First-principles data

Task: estimate the HSE06 result for bismuth tungstate [#41] (remark: without LO-TO splitting).
Answer: highest Γ-point phonon frequency 1007 cm^-1
As measured, Bi2WO6 (orthorhombic Aurivillius, Pca21) has a highest zone-centre phonon of 816 cm⁻¹ (powder, 300 K, Raman).

Q: What does r2SCAN+rVV10 give for LaAcO2Te [Cmcm]?
A: The modulus of rigidity is 36 GPa and the elastic modulus is 92 GPa.

Task: estimate the r2SCAN result for the (001) surface of AgPtRhO4 [Imma] (remark: may be polar).
Answer: surface energy per unit area 1.37 J/m2

Q: What does r2SCAN+rVV10 give for KPo4Te3 [R-3m] (remark: the magnetic order is undecided)?
A: The magnetic moment per atom is 0.12 μ_B/atom.